Simulation summary

Formula; Symmetry; System; Functional; Remark; Result; observed
SnS2; Fd-3m, cubic; -; PBEsol; -; volume 23.1 Å³ per atom; -
Al5PdRh4; P4/mmm, tetragonal; -; SG4; -; density of states within about 0.2 eV of the Fermi energy 0.264 states/eV per atom; -
Zr3CAs; Cmcm, orthorhombic; -; r²SCAN; -; formation energy -1.14 eV atom⁻¹; -
Pd3Mg4; R-3, rhombohedral; Cu_{Pd} center, 1 out of 12; PBEsol; doubtful; density of states within about 0.4 eV of the Fermi energy 0.375 states/eV per atom; -
ordered Sn0.5Ge0.5Te; R3m, rhombohedral; -; HSE06; doubtful: it includes the strain energy of another functional's geometry; formation energy -0.12 eV atom⁻¹; -
Y2SiS; I4_1/amd, tetragonal; (110) facet, 9.9 Å thin film; HSE06; -; theoretical band gap E_g 0.00 eV; -
AgNa4I5; R-3m, rhombohedral; (11-20) facet, 4.5 Å thin film; r2SCAN-L; -; electron affinity (EA) 2.27 eV; -
CaH4SeO6; C2/c, monoclinic; S_{O} center (next to 2 H and 1 Se), 1 out of 12; r²SCAN; -; median of the energy distribution of optical transitions 10.05 eV; -
Ga6Te5Se; Cm, monoclinic; nanosheet, number of layers: 2; TASK; -; theoretical smallest direct gap 2.094 eV; -
Mo5Nb2Ta; I4/mmm, tetragonal; (100) facet, 9.0 Å thin film; r²SCAN; -; density of states within about 0.2 eV of the Fermi energy 0.733 states/eV per atom; -
tetragonal TiSrO3; I4/mcm, tetragonal; H_{O} center (6-fold site), 1 out of 24; HSE06; doubtful: it includes the strain energy of another functional's geometry; substitution energy 4.47 eV; -
Ga4NbTiV4; P4/m, tetragonal; -; HSE06; -; theoretical band gap E_g 0.00 eV; -
Ir4BaGe6; I-42m, tetragonal; Va_{Ge}⁰ center (site 2 of 2), 33-site supercell; r²SCAN; -; density of states within about 0.4 eV of the Fermi energy 0.261 states/eV per atom; -
MoVS2Se2; Pm; -; PBEsol+DMFT; -; "largest lasting magnetic moment of any d shell in the paramagnetic regime 0.514 μB; maximum short-time (τ = 0) d-shell moment 1.847 μB"; -
Al4CuPtEu2; Pm, monoclinic; -; r²SCAN; -; volume 20.5 Å³ per atom; -
NiAg2Cu4; I4mm; -; MACE-MPA-0 (machine-learned potential); -; "elastic stiffness constant C44 66.21 GPa; Poisson's ratio (Voigt–Reuss–Hill average) 0.385; aggregate compressional wave velocity V_P 4.057 km/s; polycrystalline shear wave velocity 1.752 km/s; Θ_D (elastic) 246.9 K"; -
Ga5Zr3; Cmcm, orthorhombic; (110) facet, 11.0 Å thin film; HISS; doubtful: it includes the strain energy of another functional's geometry; E_surf 1.79 J m⁻²; -
Sn2AuPdSr; P4/nmm, tetragonal; (100) facet, 7.0 Å thin film; r²SCAN; -; density of states within about 0.2 eV of the Fermi energy 0.445 states/eV per atom; -
Sn2InZr; P4/mmm, tetragonal; (110) facet, 5.5 Å thin film; PBEsol; -; E_surf 0.77 J m⁻²; -
CuNiCo; P4mm, tetragonal; Va_{Co}⁰ center (next to 4 Co and 8 Cu), 54-atom supercell, referenced to the pure elements; PBEsol; -; defect formation enthalpy ΔH_f 1.11 eV; -
PdIrHf2; Cmcm, orthorhombic; (010) facet, 9.6 Å thin film; r²SCAN; -; E_surf 1.98 J m⁻²; -
PdAu4In; -; (100) film, about 9 Å thick (on the ordered crystal's own axes), with Ag for the outermost Au; MGGAC; -; theoretical band gap E_g 0.00 eV; -
Co5La2B4; Fmmm, orthorhombic; Zn_{Co} center (site 2 of 3), 1 out of 15; r2SCAN+rVV10; -; density of states within about 0.4 eV of the Fermi energy 0.451 states/eV per atom; -
MoP; I4_1md, tetragonal; (110) facet, 5.6 Å thin film; HSE06; -; theoretical band gap E_g 0.00 eV; bulk MoP (P-6m2): band gap 0 eV (a metal, no gap)